Crystal; Space group; System; Method; Theoretical band gap [eV]; expt.
In4SnSe4; Pa-3; -; DFT-HSE06; 1.62; band gap 1.6 eV (powder, diffuse reflectance UV-visible spectroscopy)
AgNaIn2Te4; Fmm2, #42; -; DFT-HSE06; 1.08; -
V2NiRh; Cmcm, #63; uniaxial [100] strain of +1%; DFT-PBEsol; 0.00; -
WMo2S2Se4; P3m1, #156; -; r2SCAN+D3(BJ); 0.84; -
LaPdAuSn2; P4/nmm, #129; uniaxial [110] strain of -0.75%; optB86b-vdW; 0.00; -
Pb2IrO4; I4/mmm; -; BLYP; 0.00; -
C9H5N; P-1, #2; -; SG4; 2.87; -
Co4FePtNi12; P-1; +1% uniaxial strain along [100]; HSE12; 0.00; -
CoRhAu; P4/nmm, #129; -; DFT (LDA); 0.00; -
O1-nickel dioxide; -; uniaxial [1-100] strain of +1.6%; MGGAC; 1.61; -
TaCoIr; Cmcm; on the lattice of TaCoNi; DFT-HSE06; 0.00; -
HgCdSTe; R3m, #160; -1% biaxial strain parallel to (0001); DFT-HSE06; 0.00; -
orthorhombic cadmium diphosphide; -; pressure: 2 GPa; DFT-HSE06; 2.14; CdP2 (phase not stated) at ambient pressure: band gap 1.93 eV (approximate)
CoPd3; P4/nmm, #129; constrained to the CoNi3 lattice; DFT-PBEsol; 0.00; -
C7H5Br2NO2; P-1, #2; -; HSE06+D3(BJ); 3.68; -
CsNa2VO4; I-42m, #121; -; DFT-r2SCAN; 3.95; -